Calculated properties

Calculations on M'-type europium tantalate with the Hubbard-I limit (on PBEsol, with multiplets scaled to measurement) yield a charge transfer energy ΔCT from the occupied bands to the 4f shell of 3.49 eV and a valency of the lanthanide ion within Hubbard-I of 3.